Sr2HfZrO6 in P4/mmm by AM05 (remark: doubtful) -> reciprocal of the direction-averaged inverse hole effective mass 1.234 m_e
Cu2MnTiS4 in I-42m by GGA-PBEsol (remark: not the ground state) -> volumetric mass density 4.015 g/cm^3, mean nearest-neighbor separation 2.280 angstrom, lattice parameter along the a axis 5.321 angstrom, unit cell dimension c 10.47 angstrom, average of the 4 shortest interatomic distances from the Ti site 2.288 angstrom
Mg2Cd6S3Se5 in Cm, -1% biaxial strain in the (001) plane by r2SCAN meta-GGA -> V/N 26.7 A^3/atom
SbVC2 in P6_3mc by r2SCAN meta-GGA -> electronic DOS in a window of about ±0.2 eV centered on the Fermi energy 0.550 states/eV per atom
CdHgSSe in Pmm2, lattice parameters set to HgZnSSe values by HSE06 hybrid DFT -> theoretical direct band gap 1.095 eV
ordered In0.625Sc0.375N in Cmm2 by CHGNet 0.3.0+D3(BJ) (machine-learned potential) -> V/N 15.3 A^3/atom
TaZrCSi in R3m by LDA (VWN) -> electronic DOS in a window of about ±0.2 eV centered on the Fermi energy 0.646 states/eV per atom, Fermi-surface average of vF 4.019 10⁵ m/s
NiFe in Cm, -1% biaxial strain in the (001) plane by PET-OMat-S (machine-learned potential) -> E_strain 1.660 meV per atom, average in-plane stress (tensile positive) -2.409 GPa
NiPtFe2B2 in Fmm2 by revPBE -> electronic DOS in a window of about ±0.2 eV centered on the Fermi energy 0.691 states/eV per atom, near-EF spin polarization -31.77 %, maximum atom-resolved spin moment 2.207 μ_B
PbTiO3 in I4/mcm by WC -> V/N 12.1 A^3/atom; vs experimental value: PbTiO3 (P4mm): volume 12.66 Å³/atom (90 K, diffraction)
C15 ZrV2 in Fd-3m, +2.4% biaxial strain in the (001) plane, other dimensions held by r2SCAN meta-GGA -> minimum optical phonon frequency ω_min at the Γ point (imaginary modes negative) -101.5 1/cm
PtK2C2 in P-3m1 by TPSS -> theoretical E_gap 0.99 eV
WHfO4 in I-4m2 by GGA-PBE -> volumetric mass density 9.237 g/cm^3, mean nearest-neighbor separation 2.027 angstrom, lattice parameter along the a axis 4.033 angstrom, unit cell dimension c 9.425 angstrom, average of the 6 shortest interatomic distances from the W site 2.042 angstrom
Pt6FeMn in P4/mmm by PET-OMat-S (machine-learned potential) -> V/N 15.0 A^3/atom
ordered ZrBr2.5Cl1.5 in P1, biaxially strained by +2.4% in the (010) plane by PBE+D2 (remark: doubtful) -> reciprocal of the direction-averaged inverse hole effective mass 1.808 m_e
SiO2 in P1 by MACE-MPA-0 (machine-learned potential) -> V/N 17.5 A^3/atom; vs experimental value: volume 14.74 Å³/atom (diffraction)
VAlCaO5 in P3_121 by PBE+U -> V/N 14.3 A^3/atom
Sn2ScKO6 in Amm2, lattice parameters set to KScTi2O6 values by r2SCAN meta-GGA -> mean nearest-neighbor separation 2.028 angstrom, average of the 4 shortest interatomic distances from the Sn site 1.942 angstrom
PtFe4 in R-3m by BLYP -> electronic DOS in a window of about ±0.2 eV centered on the Fermi energy 0.737 states/eV per atom, near-EF spin polarization -57.94 %, maximum atom-resolved spin moment 2.724 μ_B
Ni2IrFe in Fm-3m by DFT-LDA (remark: doubtful: a missing or small moment may come from starting with too little spin, or none) -> electronic DOS in a window of about ±0.2 eV centered on the Fermi energy 1.318 states/eV per atom, Fermi-surface average of vF 3.199 10⁵ m/s
Sb3GaAs4 in R3m, lattice parameters set to In3GaAs4 values by GGA-PBEsol -> electronic DOS in a window of about ±0.2 eV centered on the Fermi energy 0.403 states/eV per atom
ordered InAs0.5Sb0.5 in P-4m2 by PBE+D3 (remark: doubtful) -> Voigt–Reuss–Hill shear modulus 19.75 GPa, polycrystalline Young's modulus (Hill) 51.77 GPa, elastic modulus C11 75.57 GPa, elastic modulus C12 24.75 GPa, elastic modulus C13 36.39 GPa, elastic modulus C33 62.95 GPa
Zr3WSi2Ge2 in Pm by GGA-PBEsol -> V/N 16.9 A^3/atom
Ta2WCN2 in P-6m2 by optB88-vdW -> electronic DOS in a window of about ±0.2 eV centered on the Fermi energy 0.273 states/eV per atom